With optB88-vdW, we obtain for hexagonal CdTe (+1% uniaxial strain parallel to [0001]) a computed smallest direct gap of 0.436 eV. In experiments on CdTe (P63mc), the band gap is 1.47 eV (film, UV-Vis absorption).
With DFT (PBEsol), we obtain for ScBiS2 in P1 (remark: without LO-TO splitting) a top optical phonon of 329 cm-1.
With DFT (PBEsol), we obtain for monoclinic BaSr3Ca2O6 in C2/m a volume of 16.4 Å³/atom.
With SevenNet-0 (machine-learned potential), we obtain for Ba4In2AlGaO10 in Imm2 a shear modulus (Hill average) of 47.26 GPa, a Young's modulus (Hill average) of 122.0 GPa, a highest zone-centre vibration of the computed cell of 756.0 cm⁻¹, a Poisson's ratio (Hill average) of 0.291, a longitudinal speed of sound in a polycrystal of 5.203 km/s and a transverse speed of sound in a polycrystal of 2.826 km/s.
With BEEF-vdW, we obtain for tetragonal SrBe2As2 in I4/mmm a bulk modulus of 60 GPa.
With DFT (LDA), we obtain for β-Sn in I4_1/amd (remark: without LO-TO splitting) a top optical phonon of 136 cm-1. When Sn (I41/amd) is measured, the highest zone-centre phonon is 125.1 cm⁻¹ (beta-Sn, body-centred tetragonal, 300 K, Raman scattering).
With hybrid DFT (HSE06), we obtain for Hg2Zn2Se3Te in C2 a mean distance from Hg to its 4 nearest neighbours of 2.713 Å.
With DFT (r2SCAN), we obtain for monoclinic KNa3C4N4 in Pm a mean distance from K to its 4 nearest neighbours of 2.812 Å and a mean distance from Na to its 4 nearest neighbours of 2.464 Å.
Calculations on tetragonal TiAg2 in P4/nmm with DFT (r2SCAN) yield a lowest optical phonon at the zone centre (negative if imaginary) of 59.25 cm⁻¹.
Calculations on monoclinic CrAu4 in C2/m (+3% equibiaxial strain in (001)) with DFT (PBEsol) yield a volume of 16.8 Å³/atom.
With PET-MAD-S 1.6 (machine-learned potential), we obtain for orthorhombic Ga2Al2PSb3 in Pmm2 a volume of 26.7 Å³/atom.
With DFT (PBEsol), we obtain for MgZnGeSe4 in I-4 a hole mass (harmonic mean over directions) of 0.327 m_e, a shear modulus (Hill average) of 20.30 GPa, a Young's modulus (Hill average) of 51.57 GPa, an elastic constant C11 of 54.38 GPa, an elastic constant C12 of 29.91 GPa and an elastic constant C13 of 29.13 GPa.